Computed values

- tetragonal MgN2SrZn (No. 107): MACE-MPA-0 (machine-learned potential) min. optical phonon freq. at Γ (imag. as negative) -212.9 cm-1
- tetragonal SiTe2 (silicon ditelluride) (No. 122), -0.8% uniaxial strain along [001]: LDA (remark: doubtful: it relaxed to a cell whose proportions differ from the given one's by over 8%) atomic volume 30.5 Å3/atom
- trigonal HfSe6TaTi (No. 156): optB88-vdW mean density of states in a window of roughly ±0.2 eV centred on E_F 0.362 states/eV per atom
- zinc-blende BeSe (F-43m), +4.5% shear strain between [001] and [110]: HSE06 calculated band-gap energy 3.32 eV; vs measured: unstrained BeSe (adamantine, F-43m): band gap 4.3 eV (300 K)
- orthorhombic InN6Sc5 (No. 47): r²SCAN D_calc 5.019 g/cm3, average nearest-neighbor distance 2.250 Å, unit cell dimension a 3.213 Å, length of lattice vector b 4.539 Å, c 9.610 Å, mean distance d_avg of the 6 nearest atoms from the In site 2.306 Å
- monoclinic AlN2Y (No. 10): PET-MAD-S 1.6 (machine-learned potential) modulus of rigidity (Hill average) 115.8 GPa, Hill Young's modulus E_H 284.2 GPa, isotropic Poisson ratio (VRH) 0.227, longitudinal wave velocity of the polycrystalline aggregate 7.996 km/s, polycrystalline transverse sound velocity 4.750 km/s, Debye temperature from elastic wave velocities 691.0 K
- monoclinic ordered BiTa0.5Nb0.5O4 (No. 5): r²SCAN average electron effective mass 1.42 mₑ
- Ba2GaAl (R3m), +1.5% biaxial strain in the (0001) plane: r²SCAN calculated band-gap energy 0.00 eV
- rhombohedral Ge4Pb3 (No. 166), on the lattice of Sn3Ge4: LDA mean density of states in a window of roughly ±0.4 eV centred on E_F 0.131 states/eV per atom
- CuInSe2 (P3m1): PET-OMAD-S (machine-learned potential) (remark: without LO-TO splitting) top zone-centre optical mode 226 cm-1; vs measured: CuInSe2 (I-42d): highest zone-centre phonon 212 cm⁻¹ (unpolarised far-infrared reflectivity)
- tetragonal GeN8Y6Zn (No. 111): r²SCAN (remark: without LO-TO splitting) top zone-centre optical mode 645 cm-1
- VW (Pm-3m): PBEsol atomic volume 14.2 Å3/atom
- monoclinic CaFeOTe (No. 11), on the lattice of CaFeOSe: r²SCAN+rVV10 calculated band-gap energy 1.39 eV
- orthorhombic PdPtRuV (No. 47): HSE06 (remark: without LO-TO splitting) top zone-centre optical mode 240 cm-1
- monoclinic ordered Ga1.5Al0.5NP (No. 8): r²SCAN E_form -0.49 eV per atom
- tetragonal Ag4Pt5 (No. 139): r²SCAN calculated band-gap energy 0.00 eV
- monoclinic Lu2Se3 (lutetium(III) selenide) (No. 15): r²SCAN (remark: without LO-TO splitting) top zone-centre optical mode 201 cm-1
- SrGa2S4 (I422): r²SCAN average electron effective mass 0.43 mₑ
- rhombohedral NiSnO3 (nickel stannate) (No. 148), -0.75% uniaxial strain along [11-20]: r²SCAN+rVV10 calculated band-gap energy 1.89 eV
- tetragonal InMgPt2 (No. 139), +1.5% biaxial strain in the (001) plane: r²SCAN-L atomic volume 17.0 Å3/atom
- orthorhombic ordered Al0.5In0.5Sc (No. 47): HSE12s bulk elastic modulus 77 GPa
- rhombohedral O6PbSn2Sr (No. 146): PBEsol atomic volume 15.0 Å3/atom
- trigonal CdHg2STe2 (No. 156): r²SCAN0 calculated smallest valence-to-conduction band gap at the same k-point 0.984 eV
- chalcopyrite zinc tin phosphide: r²SCAN min. optical phonon freq. at Γ (imag. as negative) 86.20 cm-1
- tetragonal Au2SiY3 (No. 123): HSE03 calculated band-gap energy 0.00 eV
- trigonal Be3S3SeZn (No. 156): PBEsol atomic volume 16.2 Å3/atom
- rhombohedral Ba2CaO3S3Zn3 (No. 146): MACE-MPA-0 (machine-learned potential) E_form -1.84 eV per atom
- tetragonal Sr4TlZn (No. 123): r²SCAN D_calc 4.397 g/cm3, average nearest-neighbor distance 3.433 Å, unit cell dimension a 4.013 Å, c 14.55 Å, mean distance d_avg of the 8 nearest atoms from the Tl site 3.482 Å
- tetragonal F4PtZn (No. 82): PBEsol D_calc 6.852 g/cm3, average nearest-neighbor distance 1.926 Å, unit cell dimension a 6.961 Å, c 3.366 Å, mean distance d_avg of the 4 nearest atoms from the Pt site 1.985 Å
- SrPd2Al3 (P6/mmm), on the lattice of SrCu2Al3: AM05 mean density of states in a window of roughly ±0.2 eV centred on E_F 0.603 states/eV per atom
- trigonal SSe3TiW (No. 156): LDA E_form -0.89 eV per atom
- rhombohedral aluminium carbide, -1.5% biaxial strain in the (11-20) plane: DD-r²SCANH calculated band-gap energy 2.18 eV; vs measured: unstrained Al4C3 (R-3m): band gap 2.0 eV (approximate value)